First-principles data

When Hg<sub>Ga</sub> in Au<sub>2</sub>GaSr<sub>5</sub> (Fmmm, orthorhombic) (1 of 4 replaced) is calculated with DFT (r2SCAN), the lattice parameter a is 11.87 angstrom, the cell parameter along the b axis is 11.88 angstrom, the lattice parameter c is 15.50 angstrom, the doped-site bond distance d<sub>avg</sub>, averaged over the 10 nearest neighbours is 3.627 angstrom and the atomic volume change ΔΩ/Ω<sub>0</sub> is 0.345 %.

We ran HISS on the (010) surface of Na5Cl4Br (C2/m) (6.0 Å film) and found that its computed minimum vertical band gap is 5.564 eV.

When As<sub>Si</sub> in RhSiV<sub>6</sub> (Pm-3, cubic) (1 of 4 replaced) is calculated with hybrid DFT (HSE06), the density of states within about 0.4 eV of the Fermi energy is 0.755 states/eV per atom.

When scheelite-type BaMoO4 (I41/a) is calculated with DFT (r2SCAN), the atomic volume is 16.7 Å3/atom. In the lab, it shows a volume of 16.67 Å³/atom (298 K, diffraction).

When a neutral B interstitial in Au14ZnIn (P4/mmm) (32-atom cell) is calculated with r²SCAN+SOC, the density of states within about 0.4 eV of the Fermi energy is 0.294 states/eV per atom.

When Pb<sub>Ga</sub> (10-fold site) in Ga<sub>4</sub>PdSc (P2<sub>1</sub>/m, monoclinic) (1 of 16 replaced) is calculated with hybrid DFT (HSE06), the density of states within about 0.4 eV of the Fermi energy is 0.247 states/eV per atom.

We ran DFT (r2SCAN) on Sn<sub>In</sub> (next to 2 As and 2 P) in AsGa<sub>5</sub>In<sub>2</sub>P<sub>6</sub> (P1, triclinic) (1 of 4 replaced) and found that its lattice parameter a is 3.964 angstrom, its cell parameter along the b axis is 8.922 angstrom, its lattice parameter c is 9.789 angstrom, its doped-site bond distance d<sub>avg</sub>, averaged over the 4 nearest neighbours is 2.592 angstrom and its atomic volume change ΔΩ/Ω<sub>0</sub> is 1.061 %.

When neutral Va<sub>Zr</sub> in GaNSc<sub>2</sub>Zr (P4/mmm, tetragonal) (30-atom cell, chemical potentials of the pure elements) is calculated with DFT (r2SCAN), the energy of formation is 1.52 eV.

When the (1 1 0) facet of Al<sub>3</sub>Mn<sub>2</sub>Ni (P4/mmm, tetragonal) (film 7.8 angstroms in thickness) is calculated with MGGAC, the density of states within about 0.2 eV of the Fermi energy is 0.551 states/eV per atom, the spin polarization P close to the Fermi level is -35.29 % and the max. atomic spin moment m<sub>s</sub> is 3.900 μ_B.

We ran DFT (LDA) on a two-dimensional crystal of OSbSe and found that its electron affinity χ is 3.90 eV.

When SeTe<sub>2</sub> (R3m, rhombohedral) is calculated with DFT (LDA) (remark: doubtful: the gap is so narrow that the bands may be inverted), the electron effective mass m* is 0.11 m_e.

We ran DFT (r2SCAN) on MgSeSiTe<sub>3</sub>Tl<sub>2</sub> (Cm, monoclinic) and found that its electron effective mass m* is 0.37 m_e.

We ran MGGAC on Sb<sub>B</sub> in zinc-blende boron phosphide (1 of 27 replaced) and found that its computed widest DOS gap near the Fermi level E<sub>F</sub> is 1.507 eV and its computed energy gap between occupied and unoccupied states is 0.000 eV. Experiment gives undoped BP (adamantine, F-43m) a band gap of 2.0 eV (300 K).

We ran hybrid DFT (HSE06) on Pd<sub>Ge</sub> in MgAgAs-type GePtTi (1 of 8 replaced) (remark: doubtful: it includes the strain energy of another functional's geometry) and found that its substitutional energy is 2.81 eV.

We ran DFT-PBEsol on Cd<sub>In</sub> (site 2 of 3) in ordered In<sub>0.375</sub>Ga<sub>0.25</sub>Al<sub>0.375</sub>As (P222, orthorhombic) (1 of 6 replaced) and found that its computed widest DOS gap near the Fermi level E<sub>F</sub> is 0.458 eV and its computed energy gap between occupied and unoccupied states is 0.000 eV.

We ran PET-MAD-S 1.6 (machine-learned potential) on CdMg<sub>3</sub>Se<sub>3</sub>Te<sub>3</sub>Zn<sub>2</sub> (Cm, monoclinic) and found that its modulus of rigidity (Hill average) is 18.31 GPa, its E<sub>VRH</sub> is 48.49 GPa, its highest zone-center phonon frequency of the computed cell is 272.1 cm⁻¹, its excess enthalpy over a mechanical mixture of R3m MgCdSeTe and R3m MgZnSeTe is -2.000 meV per atom, its Poisson's ratio (Voigt–Reuss–Hill average) is 0.324 and its polycrystalline longitudinal sound velocity is 3.944 km/s.